SrHfO3 [Cmcm], -1% uniaxial strain along [100]
functional: DFT (PBE)
d_max from O to its first coordination shell: 2.091 Å
average strain perpendicular to the loading direction: 0.183 %

Pt4S3Se2Te3 [P3m1, No. 156]
functional: PBE+D3(BJ)
V/N: 20.6 Å3/atom

Mg7Zr [Fm-3m]
functional: DFT (PBE)
remark: without LO-TO splitting
ω_max(Γ): 259 cm⁻¹

HfZrTi2Si4 [Pm, No. 6], +2.4% (001) biaxial strain
functional: revTPSS
near-Fermi-level density of states (DOS, window half-width ≈ 0.2 eV): 0.284 states/eV per atom

YGaAl6O12 [P1, No. 1]
functional: DFT (PBE)
formation energy from the elements: -2.83 eV atom⁻¹

ordered Hf0.25Ti0.75Si2 [Amm2, No. 38], (100) plane strained biaxially by -3%, remaining dimensions unchanged
functional: DFT (PBEsol)
near-Fermi-level density of states (DOS, window half-width ≈ 0.4 eV): 0.252 states/eV per atom
energy relative to the unstrained structure: 29.05 meV/atom
average in-plane normal stress (+ tensile, − compressive): -10.85 GPa

SnHfS2Se2 [P3m1, No. 156], at the lattice parameters of SnPtS2Se2
functional: PBE+D3(BJ)
mean NN distance: 2.592 Å
mean distance between the hafnium site and the 6 closest atoms: 2.597 Å

Sc3Ru2 [P63/m]
functional: DFT (PBE)
elastic tensor component C44: 29.76 GPa
Poisson's ratio from the Hill-averaged bulk and shear moduli: 0.364
longitudinal wave speed c_L in a polycrystal: 5.069 km s⁻¹
isotropic aggregate V_S: 2.344 km s⁻¹
Debye temperature from elastic constants: 289.9 K

ordered ZnS0.5Se0.5 [P3m1, No. 156]
functional: DFT (PBE)
V/N: 21.9 Å3/atom

ZnSnF6 [Pm, No. 6], -1% (100) biaxial strain
functional: revPBE+D3
remark: doubtful
hole effective mass m_h* harmonically averaged over directions: 8.001 m_e

SnGe2SiO8 [Cmmm, No. 65]
functional: DFT (PBEsol)
remark: without LO-TO splitting
ω_max(Γ): 833 cm⁻¹

MnP-type WP, +2.25% (001) biaxial strain
functional: DFT (PBE)
near-Fermi-level density of states (DOS, window half-width ≈ 0.2 eV): 0.455 states/eV per atom
energy relative to the unstrained structure: 13.06 meV/atom
average in-plane normal stress (+ tensile, − compressive): 6.138 GPa

SBr [Aea2, No. 41]
functional: PET-OMAD-S+D3(BJ) (machine-learned potential)
V/N: 24.8 Å3/atom
expt.: volume = 30.02 Å³/atom (diffraction)

Pb2ZrTiO6 [Pmm2], +1% biaxial strain in the (100) plane
functional: DFT (LDA)
energy relative to the unstrained structure: 1.784 meV/atom
average in-plane normal stress (+ tensile, − compressive): 2.087 GPa

BaSrHfPbO6 [P42/mmc, No. 131]
functional: hybrid DFT (HSE06)
calculated E_gap: 3.19 eV

Sc2YN3 [P-3m1, No. 164]
functional: DFT (LDA)
V/N: 11.9 Å3/atom

alpha-BeCl2 [Ibam, No. 72], uniaxial strain ∥ [001]: +4.5%
functional: rev-vdW-DF2
m_e*: 0.43 m_e

WMn [R-3m, No. 166]
functional: PET-OMat-S (machine-learned potential)
remark: not the ground state
relative total energy (Cmm2 phase taken as zero): 220.1 meV/atom

SnCSi [Cm, No. 8]
functional: DFT (r2SCAN)
near-Fermi-level density of states (DOS, window half-width ≈ 0.2 eV): 0.188 states/eV per atom

Ga4Al2N3P3 [P3m1, No. 156]
functional: CHGNet 0.3.0 (machine-learned potential)
V/N: 15.6 Å3/atom

ordered Hf0.5Zr0.5S2 [I-4m2, No. 119]
functional: DFT (r2SCAN)
shear modulus (VRH average): 34.34 GPa
E_VRH: 86.25 GPa
elastic tensor component C11: 202.6 GPa
elastic tensor component C12: 43.41 GPa
elastic tensor component C13: 29.66 GPa

OsFe3B8 [Amm2, No. 38], at the lattice parameters of OsRu3B8
functional: DFT (LDA)
near-Fermi-level density of states (DOS, window half-width ≈ 0.4 eV): 0.378 states/eV per atom

HfZr2O6 [C2]
functional: PW91
remark: doubtful
hole effective mass m_h* harmonically averaged over directions: 2.180 m_e

HfMoSe4 [P2/m, No. 10], at the lattice parameters of HfVSe4
functional: DFT (PBE)
remark: doubtful: the cells may be in different spin or electronic states, so their differences needn't come from the stated change
near-Fermi-level density of states (DOS, window half-width ≈ 0.2 eV): 0.600 states/eV per atom

Nb2Mo2S5Se3, sheet, in-plane ε_xx = ε_yy = +3%
functional: DFT (LDA)
near-Fermi-level density of states (DOS, window half-width ≈ 0.2 eV): 0.503 states/eV per atom

Mg2SnSiO6 [Cm, No. 8]
functional: AM05
V/N: 11.9 Å3/atom

ZrSi3C2Ge2 [P3m1, No. 156]
functional: DFT (r2SCAN)
near-Fermi-level density of states (DOS, window half-width ≈ 0.2 eV): 0.249 states/eV per atom

Co3GeSi2 [Cmmm, No. 65]
functional: PET-OMat-S (machine-learned potential)
remark: without LO-TO splitting
ω_max(Γ): 331 cm⁻¹

ordered Sn0.5Ge2.5N4 [R-3m, No. 166], (11-20) plane strained biaxially by -2.4%, remaining dimensions unchanged
functional: DFT (PBEsol)
remark: doubtful
hole effective mass m_h* harmonically averaged over directions: 1.084 m_e

ordered InP0.2As0.8 [I-4, No. 82], +1% (001) biaxial strain
functional: DFT (PBEsol)
min. optical phonon freq. at Γ (imag. as negative): 58.95 cm⁻¹

V3Sb2 [R-3m], +2% biaxial strain in the (0001) plane
functional: DFT (PBE)
near-Fermi-level density of states (DOS, window half-width ≈ 0.2 eV): 0.946 states/eV per atom
energy relative to the unstrained structure: 10.73 meV/atom
average in-plane normal stress (+ tensile, − compressive): 4.581 GPa

In2PAs [P-4m2]
functional: DFT (PBE)
formation energy from the elements: -0.23 eV atom⁻¹